DFT results

formula; space group; case; theory; remark; result; experimental value
alpha-MnTe; -; [0001] axis strained uniaxially by -3%; DFT-LDA; doubtful; density of states within about 0.2 eV of the Fermi level 0.363 states/eV per atom; -
ordered Ge0.625Si0.375; No. 8; [010] axis strained uniaxially by -3%; SevenNet-0 (machine-learned potential); -; "energy relative to the unstrained cell 4.843 meV/atom; uniaxial stress, positive in tension -2.300 GPa"; -
ordered Cd0.8Hg0.2S; No. 156; [0001] axis strained uniaxially by +1.6%; DFT (PBEsol); -; mean electron mass 0.08 electron masses; -
Ti2NbHf3N6; No. 12; -; PET-OMAD-S (machine-learned potential); without LO-TO splitting; top optical phonon 609 cm⁻¹; -
rutile (TiO2); -; (001) biaxial strain, ε = +1.5%; r2SCAN meta-GGA; -; lowest optical phonon at the zone centre (negative if imaginary) 76.49 cm⁻¹; -
Y2Ga2AlInN6; P1; +1.5% uniaxial strain along [001]; HSE06@PBE; -; calculated band gap 3.49 eV; -
MoZrO5; No. 6; -; DFT (PBEsol); -; volume 13.5 Å³ per atom; -
In2CS; P3m1; -; PBE+D3(BJ); -; calculated band gap 0.00 eV; -
ordered SnS1.25Se0.75; No. 160; (0001) biaxial strain, ε = -0.8%; MACE-MPA-0 (machine-learned potential); -; "energy relative to the unstrained cell 0.922 meV/atom; mean in-plane stress, positive in tension -0.714 GPa"; -
Sc2InAlO6; R3; -; DFT (PBE); without LO-TO splitting; top optical phonon 628 cm⁻¹; -
ZnS; No. 186; -; AM05; -; calculated smallest direct gap 2.488 eV; ZnS (β, F-43m): band gap = 3.54 eV (300 K)
ScInSi2O7; No. 5; -; r2SCAN meta-GGA; -; energy of formation -2.98 eV per atom; -
Sc2GeSb2Se7; No. 164; -; DFT-LDA; doubtful; hole mass (harmonic mean over directions) 0.746 m_e; -
Bi2Ba3O6; No. 139; with the lattice vectors of Ba3In2O6; DFT (PBEsol); -; "mean distance to the nearest neighbour 2.260 Å; mean distance from the Bi site to its 5 nearest neighbours 2.182 Å"; -
Cu2WS4; -; sheet, +4% biaxial strain in its plane; PET-OMat-S (machine-learned potential); -; lowest optical phonon at the zone centre (negative if imaginary) 91.67 cm⁻¹; -
NbTa5N6; No. 8; -; PET-MAD-S 1.6 (machine-learned potential); -; bulk modulus 273 GPa; -
NiCu2Co; No. 156; -; r2SCAN meta-GGA; -; "density of states within about 0.2 eV of the Fermi level 0.687 states/eV per atom; mean Fermi velocity 4.146 10⁵ m/s; spin polarisation near the Fermi level -57.68 %; largest spin moment on one atom 1.908 μB"; -
Fe2RuNi; R-3m; -; DFT (PBEsol); -; "density of states within about 0.2 eV of the Fermi level 1.170 states/eV per atom; mean Fermi velocity 2.923 10⁵ m/s; largest spin moment on one atom 2.164 μB"; -
ZrSc2BaO6; No. 155; -; r2SCAN meta-GGA; -; calculated smallest direct gap 3.627 eV; -
MoHf4W3Si8; No. 6; -; DFT (PBEsol); -; "density 10.67 g/cm³; mean distance to the nearest neighbour 2.518 Å; lattice constant a 6.282 Å; lattice constant b 3.963 Å; lattice constant c 9.915 Å; β of the conventional cell 90.31 °"; -
TaSiC2; R3m; -; DFT (PBEsol); -; volume 12.2 Å³ per atom; -
WMoO6; P4mm; -0.8% uniaxial strain along [100]; DFT (PBE); doubtful; lattice constant c 4.122 Å; -
BiCuOTe; No. 129; (001) biaxial strain, ε = -1%; r2SCAN meta-GGA; -; "energy relative to the unstrained cell 1.842 meV/atom; mean in-plane stress, positive in tension -1.398 GPa"; -
ordered Mg0.2Zn0.8S; No. 160; (0001) biaxial strain, ε = +1.5%; DFT (PBEsol); -; "hole mass (harmonic mean over directions) 0.458 m_e; energy relative to the unstrained cell 3.630 meV/atom; mean in-plane stress, positive in tension 2.059 GPa"; -
H12CrN4Cl2I; No. 12; -; DFT (PBEsol); -; net moment 0.15 μB per atom; -
chalcopyrite GaCuSe2; -; -; DFT (PBE); -; volume 22.8 Å³ per atom; volume = 21.76 Å³/atom (293 K, diffraction)
tetragonal WSi2; No. 139; -; DFT (PBEsol); doubtful: it includes the strain energy of another functional's geometry; energy of formation -0.44 eV per atom; formation enthalpy = -91.8 kJ/mol, or -0.317 eV/atom
NiPtGeSi; No. 4; (100) biaxial strain, ε = +1%; DFT (PBEsol); -; "density of states at the Fermi level 0.423 states/eV per atom; energy relative to the unstrained cell 0.984 meV/atom; mean in-plane stress, positive in tension 1.133 GPa"; -
Mo3WS7Se; No. 156; (0001) biaxial strain, ε = +1%; r2SCAN+rVV10; -; volume 18.7 Å³ per atom; -
ordered Hf0.5Ti0.5O2; No. 18; [100]–[010] shear strain: +4.5%; DFT-LDA; -; "energy relative to the unstrained cell 7.846 meV/atom; shear stress 5.148 GPa"; -
SnZn2GeO6; No. 146; -; MACE-MPA-0 (machine-learned potential); -; elastic constant C44 75.62 GPa; -
MoSiC2; R3m; -; r2SCAN meta-GGA; doubtful: it includes the strain energy of another functional's geometry; energy of formation 0.21 eV per atom; -